Simulation summary

crystal & space group & system & functional & remark & result & observed \\
\hline
CaCNSb & R3m, rhombohedral & fixed CaCNAs cell & HSEsol & - & calculated smallest direct gap 1.082 eV & - \\
PbAu4SiP4 & Amm2, orthorhombic & - & vdW-DF2 & - & DOS near EF (about ±0.2 eV) 0.336 states/eV per atom & - \\
ordered AlP0.5As0.5 & Pm, monoclinic & uniaxially strained by +0.8% along [010] & GGA-PBE & - & energy difference ΔE with respect to the unstrained lattice 0.485 meV/atom; uniaxial stress (+ tensile, − compressive) 0.900 GPa & - \\
VTiSi & F-43m & - & MACE-MPA-0 (machine-learned potential) & doubtful: the cell is unstable against strain in DFT & polycrystalline longitudinal sound velocity 5.745 km s⁻¹; transverse elastic wave velocity in the polycrystal 1.983 km s⁻¹; Debye temperature from elastic constants 258.8 K & - \\
CdHgV2O7 & Ima2 & - & PBE+U & - & ΔHf -1.87 eV atom⁻¹ & - \\
ordered W0.5Mo0.5SSe & P3m1, trigonal & uniaxially strained by -1% along [11-20] & GGA-PBEsol & - & calculated smallest direct gap 1.503 eV & W0.5Mo0.5SSe (alloy, P63/mmc): optical gap = 1.74 eV (nanostructure, UV-Vis absorbance) \\
ordered Mg0.25Zn0.75O & Cm, monoclinic & pressure: 5 GPa & LDA & - & volume per atom 11.1 Å³/atom & - \\
Li5SbO5 & C2/m & -3% uniaxial strain along [001] & HSE06@PBE & - & calculated energy band gap 4.79 eV & - \\
GaCuMnCr & P4mm, tetragonal & pressure: 12 GPa & GGA-PBE & - & DOS near EF (about ±0.4 eV) 0.523 states/eV per atom; largest atomic spin magnetic moment 2.889 Bohr magnetons & - \\
copper monoxide & P42/mmc, tetragonal & uniaxially strained by -2% along [110] & AM05 & - & DOS near EF (about ±0.2 eV) 0.549 states/eV per atom; average vF 3.022 10⁵ m/s; energy difference ΔE with respect to the unstrained lattice 0.060 meV/atom; uniaxial stress (+ tensile, − compressive) -0.036 GPa & - \\
ZnHgMgS3 & P3m1, trigonal & - & GGA-PBEsol & - & volume per atom 17.9 Å³/atom & - \\
eta-Sn4Au & Ccce, orthorhombic & - & GGA-PBE & - & volume per atom 26.3 Å³/atom & Sn4Au (Aea2): volume = 24.84 Å³/atom (diffraction) \\